DFT results

[DFT-LDA] rhombohedral Sb₂Te₃ in #166, -1.6% uniaxial deformation along [1-100] (remark: without LO-TO splitting): maximum zone-center phonon frequency (no LO-TO splitting) = 169 cm-1; vs experiment: unstrained Sb2Te3 (rhombohedral, R-3m): highest zone-centre phonon 165 cm⁻¹ (Raman spectroscopy)
[r2SCAN meta-GGA] pyrite-type RuS₂ in #205: average volume per atom = 14.9 A^3/atom; vs experiment: volume 14.72 Å³/atom (diffraction)
[HSE06 hybrid DFT] CuNiIrBa in #160, +1.6% biaxial strain in (0001), no Poisson relaxation: DOS within ~0.2 eV of E_F = 0.282 states/eV per atom, average Fermi velocity = 5.282 10⁵ m/s, total energy per atom referenced to zero strain = 9.506 meV per atom, avg. in-plane stress (+ = tension) = 4.402 GPa
[SCAN+rVV10] Ag₂SeO₄ in #70, keeping the Ag₂SO₄ lattice: calculated minimum direct energy gap = 0.812 eV
[r²SCAN+SOC] Ga₂Zn₂Y in #139, P = 1.5 GPa: average volume per atom = 17.6 A^3/atom
[r²SCAN+rVV10] Ag2PdS2 in Cmc21: calculated E_gap = 0.35 eV
[AM05] SnCr₂NiO₆ in #146: direction-averaged hole mass m_h (harmonic mean) = 3.433 m_e, highest spin magnetic moment among all atomic sites = 2.864 Bohr magnetons
[LAK] AgScZr2 in P4mm (remark: doubtful: it includes the strain energy of another functional's geometry): heat of formation = 0.01 eV/atom
[TASK] Bi₂CeLi₃ in #164, +1.5% biaxial strain in (10-10), no Poisson relaxation: net magnetization = 0.17 μB per atom
[GGA-PBEsol] PdZn2 in P-3m1: minimum optical phonon frequency ω_min at the Γ point (imaginary modes negative) = 95.64 cm-1
[HSE06 hybrid DFT] anatase TiO2 in I41/amd, +2% biaxial strain in the (100) plane: calculated E_gap = 3.67 eV; vs experiment: unstrained TiO2 (anatase, I41/amd): band gap 3.21 eV
[r2SCAN meta-GGA] chalcopyrite AgTlSe2 in I-42d: heat of formation = -0.25 eV/atom